K₄CuAgSbBi (space group Cm, monoclinic), +1.5% uniaxial strain along [001] by EV93 -> computed direct band gap 1.450 eV
bcc Ar by mTASK -> computed direct band gap 14.60 eV [experimental value: Ar (Fm-3m): band gap = 14.16 eV (limit of the j=3/2 exciton series)]
ordered RbCd₀.₅Zn₀.₅F₃ (space group Fm3̄m, cubic) by HSE06 -> computed direct band gap 5.563 eV
Au₅InF₈ (space group C2/m, monoclinic) by SOGGA -> computed direct band gap 0.777 eV
C2H9N11O8 (space group C2/c), at 0.5 GPa by r²SCAN+D3(BJ) -> computed direct band gap 3.340 eV
In3Al3As2Sb4 (space group P3m1) by N12-SX -> computed direct band gap 0.299 eV, directional harmonic mean hole mass ⟨1/m_h*⟩⁻¹ 0.171 mₑ
AgAlS2 (space group P3m1) by WC -> computed direct band gap 1.850 eV [experimental value: AgAlS2 (chalcopyrite, I-42d): band gap = 3.13 eV]
ZnTa₂O₆ (space group C2, monoclinic), +2.4% biaxial strain in the (001) plane, other dimensions held by HSE06 -> computed direct band gap 5.536 eV [experimental value: unstrained ZnTa2O6 (Pbcn): band gap = 4.36 eV]
SrPbMgH₆ (space group P3m1, trigonal), +2.4% shear strain between [0001] and [1-100] by SCAN0 -> computed direct band gap 3.892 eV, median optical transition energy 6.217 eV
C3F5AuClN (space group P21/m) by DSH -> computed direct band gap 6.806 eV
SrZrO₃ (space group Pnma, orthorhombic), -1.2% uniaxial strain along [100] by PBEsol -> computed direct band gap 3.737 eV
C10H8Br2Fe (space group P21), at 4 GPa by rVV10 -> computed direct band gap 2.680 eV
SrB2S4 (space group R-3), +2% biaxial strain in the (0001) plane by HSE06 -> computed direct band gap 4.029 eV, directional harmonic mean hole mass ⟨1/m_h*⟩⁻¹ 1.839 mₑ, energy difference ΔE with respect to the unstrained lattice 5.161 meV/atom, mean in-plane normal stress in the tension-positive convention 1.768 GPa
KAgO₂ (space group Cmcm, orthorhombic) by evGW0@r²SCAN -> computed direct band gap 3.812 eV
InS (space group P6₃/mmc, hexagonal), at 2 GPa by r²SCAN+D3(BJ) -> computed direct band gap 1.350 eV [experimental value: InS (β, orthorhombic) at ambient pressure: smallest direct gap = 2.58 eV]
AlB₆Sb₇ (space group R3, rhombohedral) by vdW-DF-C09 -> computed direct band gap 1.842 eV
ZrMoWO8 (space group Cm), at 3 GPa by HSE06 -> computed direct band gap 4.572 eV
Zr₂HfS₂Se₄ (space group P3m1, trigonal) by HSE06 -> computed direct band gap 1.729 eV
Pb₂H₂Cl₄ (space group P2₁/c, monoclinic) by rVV10 -> computed direct band gap 1.223 eV
beta-SnSe (space group Cmcm, orthorhombic) by LDA (remark: doubtful: the gap is so narrow that the bands may be crossed or inverted) -> computed direct band gap 0.262 eV [experimental value: SnSe (orthorhombic layered, Pnma): smallest direct gap = 1.06 eV (single crystal, 300 K, spectroscopic ellipsometry)]
Cu₂CoAlO₄ (space group P3̄m1, trigonal) by HSE06 -> computed direct band gap 3.258 eV
ordered Ge₀.₄Sn₀.₆S₀.₄Se₁.₆ (space group P3m1, trigonal) by HSE06+D3 -> computed direct band gap 1.094 eV
LaLiCdAs₂ (space group P3m1, trigonal), +1.5% biaxial strain in the (0001) plane by HSE06 -> computed direct band gap 1.484 eV, directional harmonic mean hole mass ⟨1/m_h*⟩⁻¹ 0.232 mₑ, energy difference ΔE with respect to the unstrained lattice 3.929 meV/atom, mean in-plane normal stress in the tension-positive convention 1.714 GPa
AsOF (space group Cc, monoclinic), +3% biaxial strain in the (100) plane by PBEsol+D3(BJ) -> computed direct band gap 4.230 eV